Calculated properties

compound & symmetry & case & experiment & functional & remark & result \\
\hline
Ti3CN2 & P-3m1 & - & - & PBE & - & c-axis resistivity–mean free path product 7.502 10⁻¹⁶ Ω m² \\
KBiRu$_{2}$O$_{6}$ & Imm2 & uniaxial strain ∥ [001]: -3% & - & r²SCAN & - & unit cell dimension a 5.650 Å; lattice parameter b 7.794 Å; unit-cell edge length c 5.464 Å; mass density 7.539 g/cm^3; ⟨d$_{NN}$⟩ 2.068 Å; shortest center-to-vertex distance in the K coordination polyhedron 2.464 Å \\
Pt$_{3}$NiAl$_{4}$ & R3 & (0001) in-plane biaxial strain of +2.4%, no out-of-plane cell relaxation & - & PBEsol & - & E(ε) − E(0) 20.64 meV per atom; ⟨σ$_{∥}$⟩ (tension positive) 9.359 GPa \\
CoPb$_{3}$S$_{4}$ & Cmmm & - & - & r²SCAN & not the ground state & electronic DOS in a window of about ±0.2 eV centered on the Fermi energy 0.177 states/eV per atom; spin polarization near E$_{F}$ -67.74 %; maximum local spin moment 2.390 μB \\
Ga$_{2}$NSb & P3m1 & - & - & revTPSS & - & formation energy -0.1 eV/atom \\
Ge$_{5}$Si$_{7}$ & Cm & - & - & PBE & doubtful: it includes the strain energy of another functional's geometry & formation energy 0.0 eV/atom \\
WB$_{4}$ & Immm & biaxially strained by -1.5% in the (001) plane & - & MACE-MPA-0 (machine-learned potential) & - & frequency of the lowest Γ-point optical mode (negative values denote imaginary frequencies) 246.9 cm⁻¹ \\
TaNb2N3 & Pmn21 & - & - & PBEsol & - & electronic DOS in a window of about ±0.4 eV centered on the Fermi energy 0.108 states/eV per atom \\
Ni$_{2}$CuAg & Amm2 & - & - & PET-OMat-S (machine-learned potential) & without LO-TO splitting & highest phonon wavenumber at q = 0 (without LO–TO splitting) 249 cm⁻¹ \\
InGaO$_{3}$ & R32 & - & - & LDA & doubtful & directional harmonic mean hole mass ⟨1/m$_{h}$*⟩⁻¹ 2.039 m0 \\
ZrNbSi$_{4}$ & F222 & - & - & PET-OMat-S (machine-learned potential) & - & volume 16 A^3/atom \\
ordered ZnS$_{0.6}$Se$_{0.4}$ & Cm & +3% [001] uniaxial strain, lateral dimensions fixed & - & LDA & - & electron band mass 0.11 m0 \\
Nb$_{4}$C$_{3}$Si & P6$_{3}$/mmc & uniaxial strain ∥ [0001]: -1% & - & SevenNet-0 (machine-learned potential) & - & volume 13 A^3/atom \\
Pt$_{7}$PdGeSi$_{7}$ & Pm & uniaxial strain ∥ [001]: -0.75% & - & SevenNet-0 (machine-learned potential) & - & volume 16 A^3/atom \\
AuAg & Pm-3m & - & - & PBE & - & electronic DOS in a window of about ±0.2 eV centered on the Fermi energy 0.288 states/eV per atom; ΔE relative to the CuPt-type structure 29.74 meV per atom \\
VO$_{2}$ & Pnma & - & VO2 (P21/c): band gap 0.6 eV (298 K) & HSEsol & - & computed band gap 1.5 eV \\
In$_{4}$NAs$_{3}$ & Cmmm & - & - & SevenNet-l3i5 (machine-learned potential) & - & volume 21 A^3/atom \\
HfGeO4 & P4/nbm & - & - & HSE06 & - & computed band gap 5.9 eV \\
Zn$_{2}$NiO$_{3}$ & P-3m1 & - & - & PBE & - & volume 10 A^3/atom \\
BaTiO$_{3}$ & Pm-3m & in the SrTiO$_{3}$ lattice & unstrained BaTiO3 (P4mm): highest zone-centre phonon 515 cm⁻¹ (single crystal, Raman) & PBEsol & without LO-TO splitting & highest phonon wavenumber at q = 0 (without LO–TO splitting) 517 cm⁻¹ \\
ordered SrZr$_{0.5}$Hf$_{0.5}$O$_{3}$ & P4/mmm & - & - & PBE & doubtful & directional harmonic mean hole mass ⟨1/m$_{h}$*⟩⁻¹ 1.300 m0 \\
GdYPt$_{2}$Sb$_{2}$ & R3m & - & - & PBEsol & - & volume 23 A^3/atom \\
Co$_{2}$PdNiP$_{2}$ & P-62m & - & - & LDA & - & computed band gap 0.0 eV \\
FeTaO$_{2}$Se$_{2}$ & P2/m & - & - & PBEsol & - & volume 16 A^3/atom \\